Calculated properties

At the PBEsol level, MoCo2Al [P4/mmm] (remark: doubtful) shows a magnetic moment of 0.09 μB/atom. According to mBJ, Ga2SeS [P6_3mc] (uniaxial strain ∥ [1-100]: +1%) has an electron effective mass of 0.54 m_e. At the PBE level, Cs2PbSnCl6 [P4/mmm] shows a lattice constant a of 5.678 Å, a lattice constant c of 11.38 Å, a density of 3.642 g/cm³, a mean distance to the nearest neighbour of 3.058 Å, a shortest distance from Pb to its first shell of neighbours of 2.839 Å and a longest distance from Pb to its first shell of neighbours of 2.884 Å. According to PBEsol, NiAs-type PtSn [P6_3/mmc] (uniaxial strain ∥ [11-20]: +1%) has a volume of 20.2 Å³/atom. Experiment gives unstrained PtSn (P63/mmc) a volume of 19.81 Å³/atom (diffraction). According to r²SCAN, CdZnSb4 [F222] has an elastic Debye temperature of 187.6 K. At the SevenNet-0 (machine-learned potential) level, Ga3Al2BN6 [Cm] (at p = 6 GPa) shows a volume of 10.0 Å³/atom. According to revPBE, hcp Ni [P6_3/mmc] ((0001) in-plane biaxial strain of +3%, no out-of-plane cell relaxation) has a magnetic moment of 0.67 μB/atom. Experimentally, unstrained Ni (fcc, Fm-3m) has a saturation moment per atom of 0.61 μB (0 K). At the PBEsol level, Ga6SbPS4 [C2/m] shows a density of states within about 0.4 eV of the Fermi level of 0.277 states/eV per atom. At the PBE level, In4GaP5 [Imm2] shows a volume of 25.4 Å³/atom. According to rev-vdW-DF2, an atomically thin sheet of TiGePTe2 has a lowest optical phonon at the zone centre (negative if imaginary) of 40.80 cm⁻¹. According to r²SCAN, CdHgZn2S4 [Cm] has a shortest distance from Hg to its first shell of neighbours of 2.516 Å and a longest distance from Hg to its first shell of neighbours of 2.545 Å. According to PBE+D3, InGa3As4 [P-43m] has a calculated band gap of 0.00 eV. Experimentally, In0.25Ga0.75As (alloy, F-43m) has a band gap of 1.18 eV (film, strained on GaAs, optical measurement).